Computed values

Q: What does PBEsol give for Ni2AlAs (Pmc2_1, No. 26) (ε_biax = +1% in the (100) plane)?
A: The lattice parameter a is 3.522 Å, the lattice constant b is 5.624 Å, the c is 5.304 Å, the crystal density is 6.932 g/cm^3, the average nearest-neighbour interatomic distance is 2.341 Å and the shortest bond length from Al to its first coordination sphere is 2.376 Å.

Q: What does PBEsol give for NaLiGe2Ta2O10 (C2, No. 5) (P = 2 GPa)?
A: The lattice parameter a is 6.500 Å, the lattice constant b is 8.949 Å, the c is 7.325 Å, the crystal density is 5.951 g/cm^3, the average nearest-neighbour interatomic distance is 1.850 Å and the shortest bond length from Ta to its first coordination sphere is 1.942 Å.

Q: What does PBE give for BaZnO2 (P3121) (+0.75% biaxial strain in the (0001) plane)?
A: The lattice parameter a is 6.014 Å, the c is 6.775 Å, the crystal density is 5.509 g/cm^3, the average nearest-neighbour interatomic distance is 2.143 Å, the shortest bond length from Zn to its first coordination sphere is 1.957 Å and the largest Zn–ligand distance in the first coordination shell is 2.067 Å.
Experimentally, unstrained BaZnO2 (hexagonal, distorted low-quartz type, P3121) has a = 5.886 Å.

Q: What does LDA give for Mg3ZnO4 (P4/mmm, No. 123)?
A: The lattice parameter a is 2.957 Å, the c is 8.350 Å, the crystal density is 4.601 g/cm^3, the average nearest-neighbour interatomic distance is 2.079 Å, the shortest bond length from Mg to its first coordination sphere is 2.067 Å and the largest Mg–ligand distance in the first coordination shell is 2.093 Å.

Q: What does PBEsol give for a sheet of Bi4SeTe5?
A: The lattice parameter a is 4.302 Å, the lattice constant b is 7.453 Å, the average nearest-neighbour interatomic distance is 3.054 Å, the height difference Δz between the highest and lowest atoms is 7.506 Å, the shortest bond length from Te to its first coordination sphere is 3.029 Å and the largest Te–ligand distance in the first coordination shell is 3.199 Å.

Task: estimate the PBEsol result for Sc3In2N5 (R-3m, No. 166) (ε_biax = -1.5% in the (0001) plane).
Answer: lattice parameter a 3.185 Å, c 39.23 Å, crystal density 6.279 g/cm^3, average nearest-neighbour interatomic distance 2.238 Å, shortest bond length from In to its first coordination sphere 2.298 Å and largest In–ligand distance in the first coordination shell 2.299 Å

Task: estimate the r2SCAN result for 10H-silicon carbide (P3m1, No. 156) (P = 5 GPa).
Answer: lattice parameter a 3.056 Å, c 25.00 Å, crystal density 3.293 g/cm^3, average nearest-neighbour interatomic distance 1.871 Å, shortest bond length from Si to its first coordination sphere 1.870 Å and largest Si–ligand distance in the first coordination shell 1.880 Å
As measured, SiC (10H, P3m1) at ambient pressure has a = 3.08, c = 25.18 Å. As measured, SiC (α, P63mc) at ambient pressure has a density of 3.2 g/cm³ (ceramic, sintered).

Task: estimate the PBEsol result for BaMoP2O8 (C2/m, No. 12).
Answer: lattice parameter a 8.395 Å, lattice constant b 5.267 Å, c 7.768 Å, crystal density 4.103 g/cm^3, average nearest-neighbour interatomic distance 1.680 Å and β (conventional cell) 94.00 °
Experiment gives it a = 8.178, b = 5.278, c = 7.802 Å (2 K, high-resolution neutron powder diffraction, on the paper's own axes).